Calculated properties

Compound; Symmetry; System; Theory; Remark; Result; measured
tetragonal SrTiO₃; -; -; DFT-PBE; -; "lattice parameter a 5.550 Å; c 7.888 Å; D_calc 5.016 g/cm³; mean distance to the closest neighbouring atom 2.108 Å; average distance d_avg from Sr to the 12 nearest atoms 2.782 Å"; "a = 5.511, c = 7.796 Å (diffraction); SrTiO3 (phase not stated): density 5110 kg/m³ (single crystal, cubic m3m)"
trigonal Si₆CGe₅; P3m1, #156; aluminum replacing silicon (site 6 of 6), 1 in 18; DFT-PBEsol; -; "lattice parameter a 3.786 Å; c 18.79 Å; mean distance between the dopant and its 4 nearest neighbours 2.414 Å; atomic volume change ΔΩ/Ω0 0.423 %"; -
hexagonal HfMoN₂(112̄0); P6̄m2, #187; 3.6 Å film; AM05; doubtful: it includes the strain energy of another functional's geometry; surface energy γ 1.7 J/m2; -
Al3PAsSb; P3m1; -; PBE+D3(BJ); -; formation energy -0.3 eV/atom; -
trigonal Ga₅AlN₆; P31m, #157; carbon replacing nitrogen (site 3 of 3), 5.56% C; mBJ; -; "total spin moment ms of the cell 1 μ_B; maximum local spin moment 0.317 μ_B"; -
beta-Sn₃N₄(0001); -; 5.2 Å film; DFT-PBEsol; -; ionisation energy 5.7 eV; Sn3N4 (Fd-3m): ionisation energy 5.9 eV (film)
In5Ga3Te2Se2S4; P3m1; -; DFT (LDA); doubtful: it includes the strain energy of another functional's geometry; enthalpy of mixing ΔH_mix from the P3m1 end members In₄TeSeS₂ and Ga₄TeSeS₂ 15.48 meV atom⁻¹; -
Ga8Te3Se3S2; Pm; -; r²SCAN+D3(BJ); -; average distance d_avg from Ga to the 4 nearest atoms 2.487 Å; -
monoclinic Mo₄S₅Te₃; Pm, #6; -; PBE+D3(BJ); -; "D_calc 6.489 g/cm³; mean distance to the closest neighbouring atom 2.481 Å; lattice parameter a 5.653 Å; lattice parameter b 3.273 Å; c 12.82 Å; cell angle beta (conventional cell) 90.13 °"; -
Rb2Bi2Al2O7; P-3m1; -; DFT-PBE; -; formation energy -2.0 eV/atom; -
tetragonal LiAlO₂(001); P4₁2₁2, #92; 6.3 Å film; PBE+D3; doubtful: it includes the strain energy of another functional's geometry; surface energy γ 1.9 J/m2; -
Ta4Nb2O15; Cm; -; LAK; doubtful: it includes the strain energy of another functional's geometry; enthalpy of mixing ΔH_mix from the Cm end members Ta₂O₅ and Nb₂O₅ 2.048 meV atom⁻¹; -